Calculated properties

| compound | space group | case | experiment | theory | remark | result |
|---|---|---|---|---|---|---|
| chalcopyrite ZnSiAs2 | I-42d | - | - | PET-OMat-S+D3(BJ) (machine-learned potential) | - | volume 21.4 Å³/atom |
| CaSnCd2O4 | Pm | - | - | r2SCAN | doubtful: it includes the strain energy of another functional's geometry | energy relative to the Pmm2 order 36.67 meV/atom |
| intermetallic ScHf2Cr9 | R-3m | - | - | PBEsol | - | energy of formation 0.05 eV/atom |
| Na2MgSnSSe3 | Cm | - | - | PBEsol | doubtful | mean electronic relative permittivity 4.668; long-wavelength refractive index (mean over directions) 2.161 |
| potassium niobium oxide KNbO3 | Amm2 | - | a = 4.007 Å (perovskite, on the paper's own axes), density 4.64 g/cm³ (rhombic) | HSE06 | - | lattice constant a 3.946 Å; lattice constant b 5.714 Å; lattice constant c 5.746 Å; density 4.615 g/cm³; mean distance to the nearest neighbour 2.057 Å; shortest distance from Nb to its first shell of neighbours 1.853 Å |
| α-KrF2 | - | - | a = 4.179, c = 6.489 Å (single crystal, 148 K, single-crystal X-ray diffraction); KrF2 (tetragonal): density 3.24 g/cm³ (298 K) | r²SCAN+D3(BJ) | - | density 3.692 g/cm³; mean distance to the nearest neighbour 1.902 Å; lattice constant c 6.494 Å; shortest distance from Kr to another atom 1.902 Å |
| SrLaO4 | C2/m | C2/m order with 54% unlike pairs | - | PBEsol | - | computed band gap 0.00 eV |
| strontium lanthanum copper sulfide SrLaCuS3 | Cmcm | under uniaxial strain of -0.8% in the [010] direction | - | r2SCAN | - | longest distance from La to its first shell of neighbours 2.888 Å; mean transverse strain 0.219 % |
| Ti2Si2MoC5 | P3m1 | - | - | WC | doubtful: it includes the strain energy of another functional's geometry | energy of formation 0.07 eV/atom |
| indium manganese zinc fluoride In2MnZnF6 | Fm-3m | - | - | PBEsol | - | elastic Debye temperature 294.4 K |
| tin titanium oxide SnTiO4 | Cc | - | - | r2SCAN | - | computed band gap 4.43 eV |
| Sn2GeSe6 | - | free-standing 2D crystal, in-plane strain: -1%, biaxial | - | r2SCAN | - | mean distance to the nearest neighbour 2.624 Å; height between the outermost atoms 3.222 Å; shortest distance from Sn to its first shell of neighbours 2.679 Å; longest distance from Sn to its first shell of neighbours 2.714 Å |